{"compound": "AlN", "space_group": "Fm-3m, no. 225", "system": "+1.6% biaxial strain parallel to (111)", "method": "PET-MAD-S 1.6 (machine-learned potential)", "energy relative to the unstrained cell [meV/atom]": 7.974, "mean in-plane stress, positive in tension [GPa]": 9.587}
{"compound": "MoSeTe3W", "space_group": "Pm, no. 6", "method": "PET-OMAD-S (machine-learned potential)", "remark": "doubtful: it includes the strain energy of another functional's geometry", "formation energy [eV per atom]": -0.22}
{"compound": "GaAl2As3", "space_group": "Imm2", "system": "-3.6% uniaxial strain along [100]", "method": "DFT-PBEsol", "calculated smallest direct gap [eV]": 1.222}
{"compound": "Ge2H2O3", "space_group": "R-3, no. 148", "method": "r²SCAN+D3(BJ)", "hole mass (harmonic mean over directions) [m_e]": 2.473}
{"compound": "CaCdCu4S8Sn2", "space_group": "P-42m, no. 111", "method": "DFT-PBEsol", "formation energy [eV per atom]": -0.59}
{"compound": "InN2Sc", "space_group": "C2/m, no. 12", "system": "sheared by +0.75% between the [001] and [010] axes", "method": "DFT-PBEsol", "mean distance to the nearest neighbour [Å]": 2.250, "shortest distance from N to its first shell of neighbours [Å]": 2.221, "longest distance from N to its first shell of neighbours [Å]": 2.345}
{"compound": "AlAs2B", "space_group": "P3m1, no. 156", "method": "DFT-PBEsol", "density of states within about 0.2 eV of the Fermi level [states/eV per atom]": 0.313}
{"compound": "Au3CsSe2", "space_group": "P-3m1, no. 164", "method": "DFT-PBEsol", "density [g/cm³]": 8.255, "mean distance to the nearest neighbour [Å]": 2.655, "lattice constant a [Å]": 6.158, "lattice constant c [Å]": 5.402, "mean distance from the Se site to its 3 nearest neighbours [Å]": 2.447, "measured": "a = 6.281 Å (single crystal, single-crystal diffraction)"}